First-principles data

In the lab, La2O3 (Ia-3) shows a volume of 18.62 Å³/atom (diffraction). La2O3 [#60] was studied in PBEsol, where its V/N equals 16.8 A^3/atom.
Within r2SCAN, Li3PSe4 [#215] is found to have a V/N of 30.5 A^3/atom.
BaPd2Pt2Ag [Imm2] was studied in PBEsol, where its V/N equals 18.7 A^3/atom.
Ga5P3Se3 [#25] was studied in HSEsol, where its V/N equals 21.8 A^3/atom.
Within PET-MAD-S 1.6 (machine-learned potential), TaRu5Si4 [P4/mmm] (at 8 GPa) is found to have a V/N of 12.6 A^3/atom.
Within MS0, Zr3TaN [#221] is found to have a V/N of 18.0 A^3/atom.
Within HSEsol, In2Al4P3As3 [#156] is found to have a V/N of 22.9 A^3/atom.
Li2CdSnBr6 [R3] was studied in rev-vdW-DF2, where its V/N equals 27.7 A^3/atom.
Zr2SSe2Te [Pm] was studied in HSE06+D3(BJ), where its V/N equals 24.6 A^3/atom.
Within r2SCAN, Pt8AgAu [#10] is found to have a V/N of 15.6 A^3/atom.
In the lab, Ru (P63/mmc) shows a volume of 13.57 Å³/atom (diffraction). Within PET-OMAD-S (machine-learned potential), hexagonal close-packed Ru is found to have a V/N of 13.3 A^3/atom.
Measurements on As2Se3 (P21/c) find a volume of 25.62 Å³/atom (diffraction). As2Se3 [#164] was studied in LDA, where its V/N equals 22.2 A^3/atom.
stannite Cu2CdSiTe4 was studied in HSE06, where its V/N equals 28.3 A^3/atom.
Li3AgCl4 [I-42m] was studied in HSE06, where its V/N equals 22.2 A^3/atom.
Experiment gives WP (Pnma) a volume of 14.39 Å³/atom (diffraction). Within PBEsol, WP [#187] is found to have a V/N of 14.3 A^3/atom.
GaAl5NAs5 [P3m1] was studied in SevenNet-l3i5 (machine-learned potential), where its V/N equals 21.3 A^3/atom.
Within PET-OMat-S (machine-learned potential), ordered Ga0.5Al0.5P [#12] is found to have a V/N of 21.2 A^3/atom.
RbK2TeH [#123] was studied in PBEsol, where its V/N equals 31.1 A^3/atom.
Within PET-OMat-S (machine-learned potential), Al3BP3Sb [#25] is found to have a V/N of 20.3 A^3/atom.
Sc2IrAg [Immm] was studied in PBEsol, where its V/N equals 17.5 A^3/atom.
Experiment gives unstrained CaSnO3 (R-3) a volume of 13.29 Å³/atom (diffraction). Within rigid-ion Morse (force field), CaSnO3 [R-3] (-1% biaxial strain in the (0001) plane) is found to have a V/N of 13.2 A^3/atom.
Within r²SCAN+D3(BJ)-ATM, Rb4AuHCl2 [P2/m] is found to have a V/N of 35.4 A^3/atom.
HgSn2Se2Te [#156] was studied in BEEF-vdW, where its V/N equals 29.4 A^3/atom.
Within BLYP, BaO [#194] (wurtzite starting geometry) is found to have a V/N of 26.4 A^3/atom.